* NdN (neodymium(III) nitride) (P63mc): DFT-PBE mean atomic volume 20 Å³ per atom; vs observed: NdN (Fm-3m): volume 17.08 Å³/atom (diffraction)
* RbFeZnP2 (I-4m2): DFT (r2SCAN) mean atomic volume 22 Å³ per atom
* Be2NiN2 (P-3m1): DFT-PBE mean atomic volume 8 Å³ per atom
* NaCaCrF6 (P6322): DFT-PBEsol mean atomic volume 13 Å³ per atom
* LaCo2Cu3 (P6/mmm): DFT-PBE mean atomic volume 15 Å³ per atom
* S3O3F8 (P1): r2SCAN+D4 mean atomic volume 14 Å³ per atom
* Ga2Al2SeS3 (P3m1): r2SCAN+rVV10 mean atomic volume 22 Å³ per atom
* Ca(OH)Br (calcium hydroxybromide) (P63mc): rev-vdW-DF2 mean atomic volume 17 Å³ per atom
* TiAsSe (Immm): DFT (r2SCAN) mean atomic volume 18 Å³ per atom
* Na2GeTaO5F (Pc): DFT (r2SCAN) mean atomic volume 11 Å³ per atom
* LiV2O5 (C2/m): r2SCAN+U mean atomic volume 11 Å³ per atom; vs observed: LiV2O5 (Cmcm): volume 12.53 Å³/atom (diffraction)
* Zr8Mo4O15(O2)(PO4)8 (P1): r2SCAN+U mean atomic volume 16 Å³ per atom
* Na2ThN2 (P-3m1): DFT (r2SCAN) mean atomic volume 16 Å³ per atom
* Li2MoO4 (Cmcm): DFT-PBE mean atomic volume 12 Å³ per atom; vs observed: Li2MoO4 (R-3): volume 13.49 Å³/atom (150 K, diffraction)
* ScCo2Ge (Fm-3m): DFT (r2SCAN) mean atomic volume 13 Å³ per atom
* Fe3O2(SO4)2 (P-1): DFT (r2SCAN) mean atomic volume 11 Å³ per atom
* RbCrCl2 (P4/mmm): DFT (r2SCAN) mean atomic volume 33 Å³ per atom
* Ir2Be (R-3m): optB86b-vdW mean atomic volume 13 Å³ per atom
* Ga2HfS4 (P63/mmc): r2SCAN+rVV10 mean atomic volume 22 Å³ per atom
* PtTa2S6 (C2/m): rev-vdW-DF2 mean atomic volume 19 Å³ per atom
* Cs2Ac3SbPo4 (R-3m): r2SCAN+rVV10 mean atomic volume 46 Å³ per atom
* UO2Cl (Cmmm): r2SCAN+rVV10 mean atomic volume 23 Å³ per atom
* CaMgFeF6 (P312): DFT (r2SCAN) mean atomic volume 13 Å³ per atom
* Hg4FeSe5 (Cm): DFT (r2SCAN) mean atomic volume 28 Å³ per atom
* Pd3As5Br21 (P-1): r2SCAN+rVV10 mean atomic volume 31 Å³ per atom
* RbAu (rubidium auride) (Pm-3m): r2SCAN+rVV10 mean atomic volume 33 Å³ per atom; vs observed: volume 34.64 Å³/atom (diffraction)
* Dy2VO5 (P21/c): r2SCAN+U mean atomic volume 13 Å³ per atom
* TlTbF6 (Amm2): r2SCAN+rVV10 mean atomic volume 12 Å³ per atom
* Y3IrPd2Tl3 (P-6): DFT (r2SCAN) mean atomic volume 22 Å³ per atom
* Sm2Ni3Zn (R-3m): DFT-PBE mean atomic volume 17 Å³ per atom
* Rb2CuCl4 (Cmce): DFT (r2SCAN) mean atomic volume 29 Å³ per atom; vs observed: volume 28.70 Å³/atom (diffraction)
* YbIBr (I4/m): r2SCAN+rVV10 mean atomic volume 39 Å³ per atom